First-principles data

1. Y$_{5}$Cu$_{2}$Bi in I4/mcm: r2SCAN meta-GGA volume per atom 25.9 Å^3/atom
2. alpha-Bi2O3 in P21/c: r2SCAN meta-GGA volume per atom 16.7 Å^3/atom [experiment: volume = 16.51 Å³/atom (diffraction)]
3. TbCrTeO$_{6}$ in P$\bar{3}$1c: r2SCAN+rVV10 volume per atom 12.2 Å^3/atom
4. Ba7PdTa16O48 in P31m: B3LYP volume per atom 16.0 Å^3/atom
5. CaZn$_{3}$Ga in I4mm: r2SCAN meta-GGA volume per atom 18.6 Å^3/atom
6. Sc$_{3}$Fe$_{3}$InGa$_{8}$ in Pm$\bar{3}$m: r2SCAN meta-GGA volume per atom 15.9 Å^3/atom
7. Y3PtAg2 in P-3m1: r2SCAN meta-GGA volume per atom 22.7 Å^3/atom
8. Ca$_{7}$CdZn$_{8}$O$_{16}$ in Cm: r2SCANh volume per atom 11.8 Å^3/atom
9. chromium diphosphide (CrP$_{2}$) in C2/m: revTPSS volume per atom 12.3 Å^3/atom
10. La$_{4}$IrAg in F$\bar{4}$3m: r2SCAN meta-GGA volume per atom 29.7 Å^3/atom
11. AgMg2AlS4 in Pmn21: r2SCAN meta-GGA volume per atom 22.0 Å^3/atom
12. Mg$_{2}$CuZn in Fm$\bar{3}$m: r2SCAN meta-GGA volume per atom 16.2 Å^3/atom
13. TlAlSiO4 in P21/c: r2SCAN+rVV10 volume per atom 14.7 Å^3/atom [experiment: volume = 15.04 Å³/atom (diffraction)]
14. Cu16Cd7SnSi8Se24S8 in Cm: HSEsol volume per atom 21.2 Å^3/atom
15. CaScBi in I4/mmm: r2SCAN meta-GGA volume per atom 29.0 Å^3/atom
16. Ga$_{2}$V$_{3}$O$_{8}$ in Cmce: r2SCAN meta-GGA volume per atom 10.7 Å^3/atom
17. Zr6Ni23 in Fm-3m: r2SCAN+rVV10 volume per atom 12.6 Å^3/atom
18. Hf3Te2 in P-3m1: r2SCAN+rVV10 volume per atom 25.4 Å^3/atom
19. Sr2AlGe3 in P3m1: r2SCAN meta-GGA volume per atom 25.6 Å^3/atom
20. Pt$_{4}$Cu$_{3}$Sb in I4/mmm: r2SCAN meta-GGA volume per atom 14.5 Å^3/atom
21. VCr in Pm$\bar{3}$m, ISPIN = 1: r2SCAN meta-GGA volume per atom 12.1 Å^3/atom
22. rhombohedral bismuth selenide: r2SCAN+D4 volume per atom 29.4 Å^3/atom [experiment: volume = 28.38 Å³/atom (diffraction)]
23. In$_{2}$Sn$_{2}$O$_{7}$ in Fd$\bar{3}$m: HSE06 hybrid DFT volume per atom 12.1 Å^3/atom
24. iron(III) tantalate (FeTaO$_{4}$) in I4$_{1}$md: r2SCAN meta-GGA volume per atom 11.1 Å^3/atom